## cubic NbFe₄Ag (F4̄3m, cubic)
r²SCAN results
volume: 13.6 Å³ per atom

## Ca2NiAgN (P4/mmm)
r²SCAN results
volume: 18.1 Å³ per atom

## tetragonal Sr₂CaBN₃ (P4/mmm, tetragonal)
r²SCAN results
volume: 16.5 Å³ per atom

## CuC5O2N2H3Br (Pmc21)
r2SCAN+rVV10 results
volume: 12.0 Å³ per atom
observed: volume 12.54 Å³/atom (293 K, diffraction)